Calculated properties

When ordered ZnTe0.75S0.25 (Cm) ([010] axis strained uniaxially by +1%) is calculated with DFT-PBEsol, the first-shell S bond distance (max.) is 2.454 Å and the strain averaged over the two transverse directions is -0.285 %.
When CrFePtNi (Pmm2) is calculated with DFT-r2SCAN, the density of states N(E) averaged over approximately EF ± 0.4 eV is 0.778 states/eV per atom and the maximum atom-resolved spin moment is 3.144 μ_B.
We ran DFT (LDA) on CoNiSi (P3m1) and found that its density of states N(E) averaged over approximately EF ± 0.2 eV is 0.715 states/eV per atom.
We ran GFN1-xTB (tight binding) on Ga3Al3As5Sb (P3m1) and found that its volume is 23.5 Å³/atom.
When zinc metastannate (P2/c) (ε_biax = -3% in the (001) plane) is calculated with DFT-PBEsol, the computed energy band gap is 0.00 eV. In experiments on unstrained ZnSnO3 (R-3), the band gap is 3.7 eV (powder, optical absorption).
We ran DFT-r2SCAN on PbSrHfTiO6 (F-43m) and found that its electron effective mass m* is 0.75 m_0.
We ran DFT-r2SCAN on Rh2NiCu (Cm) and found that its density of states N(E) averaged over approximately EF ± 0.2 eV is 1.331 states/eV per atom and its average Fermi velocity is 2.195 10⁵ m/s.
When SiC5 (P3m1) is calculated with HSE06@PBE, the computed smallest valence-to-conduction band gap at the same k-point is 4.543 eV.